Computed values

Y10NiAl3 (space group P63/mmc)
functional: r²SCAN
volume: 27.5 Å³ per atom

triclinic IrGaMgO5 (space group P-1, No. 2)
functional: r²SCAN
volume: 10.6 Å³ per atom

triclinic BaAlO4 (space group P1, No. 1)
functional: r²SCAN
volume: 15.2 Å³ per atom

2H-barium nickelate
functional: r²SCAN
volume: 13.2 Å³ per atom
lab value: volume = 13.20 Å³/atom (diffraction)

hexagonal ZrSi2N4 (space group P6_122, No. 178)
functional: r²SCAN
volume: 11.4 Å³ per atom

orthorhombic yttrium sesquitelluride (Y2Te3) (space group Immm, No. 71), nonmagnetic calculation
functional: r²SCAN+rVV10
volume: 34.9 Å³ per atom

monoclinic IrAlO3 (space group P2_1/c, No. 14)
functional: r²SCAN
volume: 9.8 Å³ per atom

trigonal Si2Sb2Te (space group P-3m1, No. 164), nonmagnetic calculation
functional: r²SCAN+rVV10
volume: 27.3 Å³ per atom

orthorhombic Cu3SiO5 (space group Cmc2_1, No. 36)
functional: r²SCAN
volume: 12.0 Å³ per atom

hexagonal cesium platinide (Cs2Pt) (space group P6_3/mmc, No. 194), nonmagnetic calculation
functional: r²SCAN
volume: 38.0 Å³ per atom

SrCuC (space group C2/m)
functional: r²SCAN
volume: 20.6 Å³ per atom

CsRbCu4F12 (space group I-4m2)
functional: r²SCAN+rVV10
volume: 14.4 Å³ per atom